DFT results

formula & space group & case & experiment & method & calculated E_gap [eV] \\
\hline
Ti4PtCu & P4/mmm & on the lattice of Ti4PtAg & - & GGA-PBEsol & 0.00 \\
Cu₂Al₃ & I4/mmm & - & - & HISS & 0.00 \\
Rb2NaLiTe2 & P-4m2 & on the lattice of Cs2NaLiTe2 & - & DSH & 3.56 \\
Lu₂Ge₂O₇ (lutetium pyrogermanate) & Fd3̄m & fixed Lu₂Si₂O₇ cell & - & HISS+SOC & 7.80 \\
VF₄ (vanadium tetrafluoride) & P2₁/c & - & - & HSE & 3.59 \\
MoAgNi₂ & I4̄m2 & - & - & DFT-LDA & 0.00 \\
CsRb₃Se₂ & P4̄m2 & - & - & r2SCAN-L & 1.88 \\
vacancy-ordered double perovskite rubidium hexachlorostannate & - & +2% strain along the [001] axis, no transverse cell relaxation & unstrained Rb2SnCl6 (Fm-3m): optical gap = 4.42 eV (powder, diffuse reflectance) & GW (G0W0 from HSE06) & 5.67 \\
Mg₂CdZnS₄ & I4̄2m & - & - & PBEsol+D3(BJ)+U & 2.49 \\
InTeS & Cmcm & under an applied pressure of 1.5 GPa & - & PBEsol+D3(BJ) & 0.00 \\
Ba₂TlInBr₅Cl & P1 & fixed Sr₂TlInBr₅Cl cell & - & r2SCAN+SOC & 3.27 \\
Mg₂Sc₂Cu & I4/mmm & -0.5% [100] uniaxial strain & - & r2SCAN+rVV10 & 0.00 \\
CaS₂ (calcium disulfide) & I4/mcm & - & - & HSE & 2.18 \\
ScAlN2 & P4/mmm & at 1.5 GPa & - & HSE & 1.81 \\
La₂CuAuZn₄SnGe & Amm2 & - & - & AM05 & 0.00 \\
Zn₂CdHgS₃Se & Pm & ε_biax = +2.4% in the (001) plane, all other strains zero & - & HSE & 1.42 \\